Simulation summary

* InAl2N3 (space group P3m1, trigonal), Ga substitutional on Al (Ga_Al) (site 2 of 4), 1 in 12: HSE06@PBE calculated widest band gap in the vicinity of the Fermi level 1.717 eV, calculated electronic gap between occupied and empty levels 1.717 eV
* MgZnSe2 (space group P3m1): PBE lattice parameter a 4.147 Å, c 6.787 Å
* TiTaAl4 (space group P2/m, monoclinic): PET-OMat-S (machine-learned potential) bulk modulus B_0 120 GPa
* W2GeSi3 (space group Cmmm, orthorhombic), (010) surface, 4.0 Å film: PBEsol surface energy 2.4 J m⁻²
* titanium(II) selenide (space group Pnma, orthorhombic), (001) surface, 12.3 Å film: PBEsol WF 4.0 eV
* In2SiGeO7 (space group Imma, orthorhombic): SevenNet-0+D3(BJ) (machine-learned potential) (remark: doubtful: the cell and its end members may not have kept one structure) mixing energy relative to In2Ge2O7 and In2Si2O7 in the Fd-3m structure -0.616 meV/atom
* YZrPt2 (space group Amm2): PBEsol lattice parameter a 4.377 Å, unit cell dimension b 3.509 Å, c 10.35 Å, theoretical density 11.91 g/cc, average nearest-neighbor distance 2.792 Å, minimum interatomic distance 2.764 Å
* BaSbCl (space group Cc, monoclinic): PET-OMAD-S (machine-learned potential) G_Hill 7.86 GPa, VRH-averaged elastic modulus E 21.44 GPa, Poisson's ratio (Voigt–Reuss–Hill average) 0.364, polycrystalline P-wave velocity 2.848 km/s, polycrystalline transverse sound velocity 1.316 km/s, Debye temperature from elastic wave velocities 133.8 K
* A15 V3Au (space group Pm-3n, cubic), Ni substitutional on Au (Ni_Au), 1 in 8: PET-OMat-S (machine-learned potential) substitutional energy -0.3 eV
* HfTa2ZrNbC5 (space group Imm2, orthorhombic), (010) surface, 6.8 Å film: r2SCAN (remark: doubtful: it includes the strain energy of another functional's geometry) surface energy 1.6 J m⁻²
* WMoS2Se2 (space group P3m1, trigonal), In substitutional on Mo (In_Mo), 1 in 4: PBE (remark: doubtful: the moment doesn't fit the electron count, so bands are partly filled on this k-mesh) total spin moment m_s of the cell 1.159 μB, maximum local spin moment 0.163 μB
* germanium(II) iodide (space group R-3m, rhombohedral): rVV10 V/N 37 Å³/atom; vs experiment: GeI2 (P-6m2): volume 32.94 Å³/atom (diffraction)
* SnSeS (space group P2/m): r²SCAN+rVV10 mixing energy relative to SnS2 and SnSe2 in the P-3m1 structure 6.915 meV/atom
* CoNiGeSi (space group P21, monoclinic), (100) surface, 4.6 Å film: r²SCAN+rVV10 (remark: doubtful: it includes the strain energy of another functional's geometry) surface energy 1.3 J m⁻²
* TiTaSi4 (space group F222, orthorhombic), Sc substitutional on Ta (Sc_Ta), 16.7% Sc: r2SCAN DOS within ~0.4 eV of E_F 0.260 states/eV per atom
* Sn2SSe3 (space group P21/m, monoclinic), two-dimensional (2D) nanosheet, 2 layers: PBEsol+D3(BJ) (remark: doubtful) m_e* 0.31 m₀
* In3Al2P5 (space group R3m, rhombohedral): PBE (remark: doubtful: it includes the strain energy of another functional's geometry) E_f -0.4 eV atom⁻¹
* InAlNSb (space group P3m1, trigonal), neutral Al vacancy (V_Al), 36-atom cell: PBEsol average nearest-neighbor outward relaxation at the defect site 0.034 Å, maximum host-atom displacement 0.441 Å
* Mg2Si (space group Fm-3m), (110) surface, 6.7 Å film: r²SCAN+D3(BJ) (remark: doubtful: the gap is so narrow that the bands may be crossed or inverted) calculated E_g^dir 0.170 eV; vs experiment: bulk Mg2Si (Fm-3m): smallest direct gap 2.17 eV (roughly, at 77 K, by reflectivity)
* Nb6O3SiC2 (space group C2, monoclinic): PBEsol mean interatomic distance between carbon and its 6 nearest neighbouring atoms 2.286 Å, mean interatomic distance between silicon and its 6 nearest neighbouring atoms 2.402 Å
* pyrite-type platinum diantimonide (space group Pa-3, cubic), (001) surface, 6.5 Å film: PBE (remark: doubtful: the gap is so narrow that the bands may be crossed or inverted) calculated E_g^dir 0.273 eV; vs experiment: bulk PtSb2 (Pa-3): smallest direct gap 0.4 eV
* Sc3InGaN5 (space group Cm, monoclinic): PET-OMAD-S (machine-learned potential) E_f -1.2 eV atom⁻¹
* TaSiC2 (space group P63mc), N substituting for C (next to 4 Ta), 1 in 24: r2SCAN DOS within ~0.4 eV of E_F 0.242 states/eV per atom
* A15 Nb3Au, Ni substitutional on Au (Ni_Au), 1 in 8: PBEsol lattice parameter a 5.154 Å, average distance from the dopant site to its 12 nearest neighbors 2.817 Å, lattice volume change on a per-atom basis -0.938 %
* TaNbC2 (space group P-6m2, hexagonal), (11-20) surface, 3.7 Å film: r2SCAN calculated E_gap 0.0 eV
* 4H-stannic sulfide: PBE+D2 calculated E_gap 1.1 eV; vs experiment: band gap 2.22 eV (4-layer polytype, optical absorption)
* Mo2STe3 (space group P3m1): LDA calculated electronic gap between occupied and empty levels 0.099 eV
* PbSnI6 (space group R3, rhombohedral), two-dimensional (2D) nanosheet, 2 layers: rev-vdW-DF2 E_vac − E_VBM 6.3 eV
* Ga2InN3 (space group P-3m1, trigonal), (10-10) surface, 5.3 Å film: LDA (remark: doubtful: it includes the strain energy of another functional's geometry) surface energy 2.3 J m⁻²
* E-phase TiNiSi, (001) surface, 13.9 Å film: PBEsol WF 4.0 eV
* YInN2 (space group P4/mmm, tetragonal), (110) surface, 7.2 Å film: vdW-DF-cx (remark: doubtful: it includes the strain energy of another functional's geometry) surface energy 1.2 J m⁻²
* HfTiSi4 (space group Amm2), (010) surface, 7.2 Å film: PBEsol WF 4.5 eV